{"formula": "Fe9O10", "sg": "#2", "xc": "r²SCAN+U+rVV10", "incompressibility [GPa]": 170}
{"formula": "ThAl4C4", "sg": "I4/m", "xc": "r2SCAN", "incompressibility [GPa]": 172}
{"formula": "C15 ZrCo2", "sg": "Fd-3m", "xc": "r2SCAN", "incompressibility [GPa]": 165, "measured": "bulk modulus = 153 GPa"}
{"formula": "ZrGe", "sg": "#62", "xc": "r2SCAN", "incompressibility [GPa]": 132}
{"formula": "MgCoGa", "sg": "#74", "xc": "r2SCAN", "incompressibility [GPa]": 104}
{"formula": "Ti3GeN2", "sg": "#194", "xc": "r2SCAN", "incompressibility [GPa]": 210}
{"formula": "Mo9O26", "sg": "P2/c", "xc": "r²SCAN+U", "incompressibility [GPa]": 99}
{"formula": "In2SbP", "sg": "#122", "xc": "r²SCAN+rVV10", "incompressibility [GPa]": 57}
{"formula": "Co3Ru", "sg": "#187", "xc": "r2SCAN", "incompressibility [GPa]": 241}
{"formula": "Ag6Al", "sg": "#12", "xc": "r2SCAN", "incompressibility [GPa]": 107}
{"formula": "spiroffite-type Co2Te3O8", "xc": "r²SCAN+U", "incompressibility [GPa]": 53, "measured": "bulk modulus = 40 GPa (powder, synchrotron X-ray diffraction in neon)"}
{"formula": "alpha-NaMnO2", "sg": "C2/m", "xc": "r²SCAN+U+rVV10", "incompressibility [GPa]": 111}
{"formula": "SiTeS", "sg": "#12", "xc": "r2SCAN", "incompressibility [GPa]": 9}
{"formula": "MoCoAs", "sg": "#62", "xc": "r2SCAN", "incompressibility [GPa]": 216}
{"formula": "β′-Mg9Si5", "xc": "r2SCAN", "incompressibility [GPa]": 62}
{"formula": "Sr3AlSb3", "sg": "#64", "xc": "r2SCAN", "incompressibility [GPa]": 37, "measured": "bulk modulus = 34.2 GPa (speed of sound)"}
{"formula": "ZrZn2Sn", "sg": "#123", "xc": "r2SCAN", "incompressibility [GPa]": 103}
{"formula": "MnRuAs", "sg": "#189", "xc": "r2SCAN", "incompressibility [GPa]": 172}
{"formula": "Ba10Cu5O17", "sg": "#71", "xc": "r2SCAN", "incompressibility [GPa]": 92}
{"formula": "inverse Heusler Mn2RuGa", "xc": "r2SCAN", "incompressibility [GPa]": 149}
{"formula": "Sr6Ni", "sg": "#63", "xc": "PBEsol", "incompressibility [GPa]": 15}
{"formula": "Ca4Ti3O10", "sg": "#61", "xc": "r²SCAN+U", "incompressibility [GPa]": 168}
{"formula": "Fe13Rh3", "sg": "P4/mmm", "xc": "r2SCAN", "incompressibility [GPa]": 197}
{"formula": "MgMn2S4", "sg": "#141", "xc": "r2SCAN", "incompressibility [GPa]": 65}
{"formula": "K2S2O7", "sg": "C2/c", "xc": "r2SCAN", "incompressibility [GPa]": 27}
{"formula": "Mg2Ta2O7", "sg": "#14", "xc": "r2SCAN", "incompressibility [GPa]": 143}
{"formula": "Li2MgSnSe4", "sg": "I-4", "xc": "r2SCAN", "incompressibility [GPa]": 33}
{"formula": "NaScSe2", "sg": "#166", "xc": "r2SCAN", "incompressibility [GPa]": 47}
{"formula": "PbSiTe3", "sg": "P-31m", "xc": "r²SCAN+rVV10", "incompressibility [GPa]": 26}
{"formula": "Mg3In5", "sg": "I4/mmm", "xc": "r2SCAN", "incompressibility [GPa]": 46}
{"formula": "K2NaAs", "sg": "#194", "xc": "r²SCAN+rVV10", "incompressibility [GPa]": 19}
{"formula": "alpha-Sr2CrO4", "sg": "#139", "xc": "r2SCAN", "incompressibility [GPa]": 143}